Sc$_{2}$O$_{3}$ (#160), at 4 GPa by rigid-ion Morse (force field) → volume per atom 12 Å^3/atom; vs lab value: Sc2O3 (Ia-3) at ambient pressure: volume 11.96 Å³/atom (diffraction)
TiZrHfN$_{3}$ (#156), on the lattice of HfZrVN3 by PBEsol → mean density of states in a window of roughly ±0.2 eV centred on E$_{F}$ 0.321 states/eV per atom
PbTiBa$_{2}$O$_{6}$ (#38) by HSEsol → calculated direct gap E$_{g}$,dir 2.323 eV
Pb$_{3}$RbCs$_{2}$I$_{9}$ (#164) by PBE → volume per atom 52 Å^3/atom
CaBe2Ge2-type Pt$_{2}$SrAs$_{2}$, +0.75% uniaxial strain along [100] by PBE → unit-cell parameter c 9.920 Å, density 10.13 g/cm^3, average nearest-neighbor distance 2.708 Å, d$_{min}$(As–first shell) 2.523 Å, first-shell As bond distance (max.) 2.615 Å, ⟨ε$_{⊥}$⟩ -0.278 %
Ga2Al3As4Sb (R3m), +3.6% biaxial strain in the (10-10) plane, other dimensions held by GFN1-xTB (tight binding) → energy relative to the unstrained structure 24.42 meV per atom, average in-plane normal stress (+ tensile, − compressive) 4.294 GPa
rock-salt AlN, +0.8% biaxial strain in the (111) plane by PET-MAD-S 1.6 (machine-learned potential) → volume per atom 8 Å^3/atom; vs lab value: unstrained AlN (P63mc): volume 10.43 Å³/atom (diffraction)
PtGe$_{2}$ (#58), +2% biaxial strain in the (001) plane by PET-MAD-S 1.6 (machine-learned potential) → volume per atom 18 Å^3/atom; vs lab value: unstrained PtGe2 (Pnnm): volume 17.39 Å³/atom (diffraction)
LiNbO3 (C2/m) by SevenNet-0 (machine-learned potential) → volume per atom 13 Å^3/atom; vs lab value: LiNbO3 (R3c): volume 10.61 Å³/atom (293 K, diffraction)
TiCoLa$_{2}$O$_{6}$ (#123) by RPBE (remark: doubtful: it includes the strain energy of another functional's geometry) → formation enthalpy -2.6 eV per atom
FePS$_{3}$ (#12) by rev-vdW-DF2 (remark: not the ground state) → largest single-site spin moment (m$_{max}$) 3.106 μ_B; vs lab value: ordered moment 4.52 μB (monoclinic layered, single crystal, for Fe, 2 K, single-crystal neutron diffraction)
ordered W$_{0.5}$Mo$_{0.5}$O$_{3}$, two-dimensional crystal by PBE → calculated direct gap E$_{g}$,dir 2.150 eV